Simulation summary

Ti2FeS4 (C2/m) / SevenNet-0 (machine-learned potential) / average volume per atom: 15.7 A^3/atom
antimonselite (antimony selenide) / r2SCAN+D3(BJ) / calculated band gap Eg: 1.09 eV; vs lab value: band gap = 1.15 eV
Mo4S3Se5 (P3m1), P substituting for S (site 1 of 3), 1 in 9 / PBE+D3(BJ) / substitutional energy: 1.68 eV
(0001) beta-tin nitride surface (P6_3/m), 3.5 Å thick film / r²SCAN / calculated min. direct gap: 1.544 eV; vs lab value: bulk Sn3N4 (γ, spinel, Fd-3m): band gap = 1.55 eV
(100) AlFeF5 surface (Immm), 3.6 Å thick film / PBE / ionisation energy: 5.34 eV
(10-10) AlCrTiC surface (P-3m1), 7.7 Å thick film / r²SCAN (remark: doubtful) / electronic density of states near the Fermi level (within about 0.2 eV): 0.918 states/eV per atom
rhombohedral boron nitride, 2D sheet, 3-layer-thick film / MS2 (remark: doubtful) / ionisation energy: 5.71 eV
Mo2WTaS8 (Pmm2), neutral tantalum-on-molybdenum antisite defect (Ta_Mo) (site 1 of 2), 24-atom supercell / r²SCAN / electronic density of states near the Fermi level (within about 0.4 eV): 0.285 states/eV per atom
Os2Sc (P6_3/mmc), hafnium-for-scandium substitution (Hf_Sc), 1 in every 12 substituted / PBEsol / substitutional energy: -0.07 eV
Ti2ZrHfSi4 (Pm) / SevenNet-0 (machine-learned potential) / Voigt–Reuss–Hill shear modulus: 62.25 GPa / E_VRH: 162.6 GPa / Poisson's ratio (Hill): 0.306
CrB4 (Immm) / LDA / average volume per atom: 7.1 A^3/atom; vs lab value: volume = 7.45 Å³/atom (diffraction)
Au (Fm-3m), (111) surface, 9.4 Å film / PBE+D4 / work function: 5.10 eV; vs lab value: work function = 5.31 eV ((111) face)